[r2SCAN] MgCd3O4 in Pm-3m: calculated E_gap = 0.44 eV
[PBEsol] (010) monoclinic NaOH surface, 11.8 Å slab: calculated E_gap = 2.55 eV
[HSE06@PBE] GaAs, (110) slab, around 10 Å in thickness: calculated E_gap = 1.42 eV
[PBE0] KYF4 in R-3m: calculated E_gap = 9.96 eV
[r2SCAN] (001) Ni4Pd surface in C2/m, 10.6 Å slab: calculated E_gap = 0.00 eV
[PBE] (110) Sn4Pt surface in Ccce, 11.2 Å slab: calculated E_gap = 0.00 eV [measured: bulk Sn4Pt (orthorhombic Sn4Pt type, Ccce): band gap 0 eV (metallic, no gap)]
[HSE03] (001) ordered Ge0.5Si0.5O2 surface in P2/c, 4.7 Å slab: calculated E_gap = 5.17 eV
[PBEsol] Sn2Ge3Se2Te3 in Cm, (010) surface, 6.3 Å film: calculated E_gap = 0.20 eV
[r2SCAN] Al4GaInP6 in C222: calculated E_gap = 1.92 eV
[HSE06@PBE] stishovite (SiO2) in P4_2/mnm, (100) surface, 8.5 Å slab: calculated E_gap = 6.51 eV [measured: bulk SiO2 (P42/mnm): optical gap 8.75 eV (single crystal, 290 K, optical absorption threshold)]
[HSEsol] BeO in P42/mnm, (001) surface, 12.1 Å film: calculated E_gap = 7.05 eV [measured: bulk BeO (wurtzite, P63mc): band gap 10.6 eV]
[PBE] (001) α-cristobalite GeO2 surface, 7.3 Å slab: calculated E_gap = 1.97 eV [measured: bulk GeO2 (rutile, P42/mnm): band gap 4.6 eV (single crystal, spectroscopic ellipsometry)]
[PBE] InI, (001) slab, ~12 Å thick, outermost In replaced by Tl: calculated E_gap = 1.54 eV
[PBE+SOC] (001) Pd surface, 9.7 Å slab: calculated E_gap = 0.00 eV [measured: bulk Pd (Fm-3m): band gap 0 eV (a metal, no gap)]
[PBEsol] (11-20) HfScSi surface in P6_3/mmc, 4.7 Å slab: calculated E_gap = 0.00 eV
[PBEsol] beta-Ge3N4 in P63/m, (0001) surface, 4.6 Å film: calculated E_gap = 0.47 eV